PrO(NO$_{3}$) (P$\bar{6}$2c), (10$\bar{1}$0) surface; r2SCAN meta-GGA (remark: 4f levels left out); ionization energy (IE) calculated with a semilocal XC functional: 5.21 eV; electron affinity χ from a semilocal functional: 3.13 eV
SrRuO3 (R-3); r2SCAN meta-GGA; B$_{0}$: 132 GPa; vs experimental value: SrRuO3 (Pnma): bulk modulus 171.5 GPa (polycrystal, speeds of sound)